DFT results

Ca3SiO [Imma], -1% uniaxial strain along [100] | evGW@r²SCAN | calculated minimum vertical band gap 0.926 eV [measured: unstrained Ca3SiO (Imma): band gap = 0.87 eV (powder, diffuse reflectance)]
CuInBr$_4$ [I$\bar{4}$] | DFT (PBEsol) | formation energy per atom -0.77 eV per atom
Sn$_3$Pb$_3$STe$_5$ [Cm] | r2SCAN meta-GGA | hole effective mass (harmonic mean over directions) 0.143 m0
CaSbS$_2$F [P4/nmm] | DFT-LDA | atomic volume 19.4 Å³ per atom
SrNbPO$_2$ [P4/mmm] | LAK | electronic density of states near the Fermi level (within about 0.2 eV) 0.053 states/eV per atom
Ga2TeSe [P63mc] | r²SCAN+D3(BJ) (remark: doubtful) | electron effective mass 0.14 m0
In2MoO6 [I-42m] | PET-OMAD-S (machine-learned potential) | atomic volume 12.9 Å³ per atom
Zr$_5$WZn$_2$ [I4/mmm], -3% biaxial strain in the (110) plane | DFT (PBEsol) | electronic density of states near the Fermi level (within about 0.2 eV) 1.074 states/eV per atom | strain energy 9.961 meV atom⁻¹ | mean in-plane stress (negative in compression) -2.914 GPa
LaLuO$_3$ [P3m1], -0.75% uniaxial strain along [11-20] | PET-OMAD-S (machine-learned potential) (remark: doubtful: it relaxed to a cell whose proportions differ from the given one's by over 8%) | strain energy 0.532 meV atom⁻¹ | σ (uniaxial, tension positive) -1.360 GPa
In$_7$P$_4$As$_3$ [R3m], R3m order with 14% unlike pairs | r2SCAN meta-GGA | atomic volume 26.9 Å³ per atom
Al2Se3 [Pna21], at 6 GPa | HSE06 hybrid DFT | calculated bandgap 1.68 eV [measured: Al2Se3 (defect wurtzite, P63mc) at ambient pressure: band gap = 3.1 eV (300 K)]
cubic RbCdF$_3$ | DD-r²SCANH | calculated minimum vertical band gap 9.795 eV | median optical transition energy E$_{med}$ 20.01 eV
MgZn$_5$S$_3$Te$_3$ [P3m1], +0.75% uniaxial strain along [11-20] | DFT-LDA | hole effective mass (harmonic mean over directions) 0.230 m0
Sr$_3$PtAl$_2$InSi$_2$ [Amm2] | r2SCAN meta-GGA | formation energy per atom -0.57 eV per atom
rock salt RbF [Fm$\bar{3}$m], +1% uniaxial strain along [110] | DFT (PBEsol) | calculated minimum vertical band gap 5.724 eV [measured: unstrained RbF (rocksalt, Fm-3m): band gap = 10.5 eV (80 K, direct, Γ15(3/2)-Γ1 interband threshold, optical absorption)]
Cs$_2$NaNF$_6$ [Fm$\bar{3}$m] | SCAN+rVV10 | electron effective mass 1.54 m0